Task: estimate the HSE06@PBE result for GeSi3O8 (C2).
Answer: theoretical energy gap 6.73 eV

Task: estimate the SCAN result for HfTiSO (P3m1).
Answer: enthalpy of formation -2.01 eV per atom

Task: estimate the MS2 result for Li3Au (Fm-3m).
Answer: mean atomic volume 15.2 A^3/atom
Experimentally, it has a volume of 15.64 Å³/atom (diffraction).

Task: estimate the WC result for manganese selenide (Cmc21).
Answer: maximum local spin moment 4.339 μB

Q: What does r2SCAN meta-GGA give for Si2GeN4 (P21/m)?
A: The theoretical energy gap is 4.21 eV.

Task: estimate the rev-vdW-DF2 result for Mo2Se3Te (P3m1) (-0.8% biaxial strain in the (0001) plane).
Answer: hole conductivity effective mass (directional harmonic mean) 1.429 m_0, E_strained − E_unstrained 1.766 meV/atom and avg. in-plane stress (+ = tension) -1.573 GPa

Q: What does DFT (PBE) give for B11 TiAu (P4/nmm)?
A: The density of states within about 0.2 eV of the Fermi energy is 0.522 states/eV per atom and the ⟨vF⟩ is 4.242 10⁵ m/s.

Task: estimate the r2SCAN meta-GGA result for Sn3PbGe4Si4 (Cm) (uniaxially strained by +0.5% along [010]).
Answer: longest Ge–neighbour distance in the first coordination sphere 2.663 Å and ⟨ε⊥⟩ -0.103 %

Q: What does DFT-LDA give for Ti4VCN4 (Immm) (biaxially strained by -1.5% in the (001) plane)?
A: The density of states within about 0.2 eV of the Fermi energy is 0.440 states/eV per atom.

Task: estimate the DFT (PBEsol) result for Mg4TeO7 (F-43m) (-3.6% biaxial strain in the (001) plane).
Answer: volumetric mass density 3.608 g/cm^3, average nearest-neighbour interatomic distance 1.904 Å, smallest first-neighbour distance of tellurium 1.956 Å, longest Te–neighbour distance in the first coordination sphere 1.973 Å and εzz (z normal to the (001) plane) 4.894 %

Q: What does DFT (PBEsol) give for Ta2Mo (P-3m1)?
A: The lowest Γ-point phonon frequency excluding acoustic modes (imaginary reported as negative) is 123.3 cm⁻¹.

Q: What does r2SCAN meta-GGA give for K2PbBrF6 (Fm-3m)?
A: The volumetric mass density is 3.538 g/cm^3, the average nearest-neighbour interatomic distance is 2.419 Å, the unit cell dimension a is 9.655 Å and the average of the 6 shortest interatomic distances from the Br site is 2.743 Å.

Q: What does MACE-MPA-0 (machine-learned potential) give for SnPbTi2O6 (P4mm)?
A: The enthalpy of formation is -2.48 eV per atom.

Task: estimate the HSE06@PBE result for Ga2PAs (P3m1).
Answer: theoretical minimum direct band gap 1.427 eV
As measured, GaP0.5As0.5 (alloy, F-43m) has a smallest direct gap of 2.04 eV (polycrystal, 1e+17 carriers per cm³, 300 K, electroreflectance).

Q: What does r2SCAN meta-GGA give for ZrWMo4N6 (P3m1) (+3% uniaxial strain along [1-100])?
A: The ⟨ε⊥⟩ is -0.698 %.

Task: estimate the DFT (PBE) result for Ni3Cu5 (P2/m) (biaxially strained by +0.75% in the (010) plane).
Answer: E_strained − E_unstrained 0.915 meV/atom and avg. in-plane stress (+ = tension) 1.944 GPa

Task: estimate the DFT (PBE) result for SbFeNi2O6 (R3) (biaxially strained by +1% in the (0001) plane).
Answer: maximum local spin moment 1.517 μB and avg. in-plane stress (+ = tension) 3.099 GPa

Q: What does DFT (PBE) give for Cs3ZnCl5 (I4/mcm) (uniaxially strained by +1.5% along [100])?
A: The theoretical energy gap is 4.64 eV.

Q: What does HSE06@PBE give for MgZn5Se3Te3 (P3m1) (+2.25% shear strain between [11-20] and [0001])?
A: The theoretical minimum direct band gap is 1.542 eV.

Task: estimate the r2SCAN meta-GGA result for antiperovskite Na3OCl.
Answer: CBM effective mass 0.38 m_0

Task: estimate the r2SCAN+rVV10 result for Pb4As2S5Te2 (R-3m).
Answer: CBM effective mass 0.20 m_0

Task: estimate the DFT (PBE) result for CoNiSi2 (Pmc21) (at p = 3 GPa).
Answer: density of states within about 0.2 eV of the Fermi energy 0.337 states/eV per atom

Q: What does PBE0@PBE give for SnSSe (R3m) (under uniaxial strain of +1.6% in the [1-100] direction, other dimensions fixed)?
A: The theoretical minimum direct band gap is 1.979 eV.

Q: What does PET-OMat-S (machine-learned potential) give for InBSb2 (P-4m2) (uniaxially strained by -1.5% along [001])?
A: The mean atomic volume is 26.4 A^3/atom.

Task: estimate the GLLB-SC result for vacancy-ordered double perovskite rubidium hexabromostannate (Fm-3m) (biaxially strained by +1% in the (110) plane) (remark: doubtful).
Answer: hole conductivity effective mass (directional harmonic mean) 1.538 m_0

Task: estimate the DFT (PBEsol) result for YBiIn2O6 (P-3m1) (biaxially strained by +3% in the (0001) plane).
Answer: εzz (z normal to the (0001) plane) -3.583 %

Q: What does HSE06@PBE give for Li2TaNbO6 (R-3) (biaxially strained by +1.5% in the (0001) plane)?
A: The theoretical energy gap is 4.67 eV.

Task: estimate the GFN1-xTB (tight binding) result for In5BN6 (P31m).
Answer: elastic stiffness constant C44 34.07 GPa

Q: What does GFN1-xTB (tight binding) give for a two-dimensional crystal of titanium disulfide (remark: without LO-TO splitting)?
A: The top zone-centre optical mode is 306 cm⁻¹.

Task: estimate the DFT (PBEsol) result for palladium sulfide (P63mc) (remark: doubtful: it includes the strain energy of another functional's geometry).
Answer: ΔE (vs. P42/m phase) 300.3 meV/atom

Task: estimate the DFT (PBE) result for Ru2HgSi (P4/mmm) (-1.2% uniaxial strain along [110]).
Answer: theoretical energy gap 0.00 eV

Task: estimate the GFN1-xTB (tight binding) result for In4P3N (P-43m) (biaxially strained by +0.8% in the (001) plane).
Answer: E_strained − E_unstrained 0.775 meV/atom and avg. in-plane stress (+ = tension) 0.641 GPa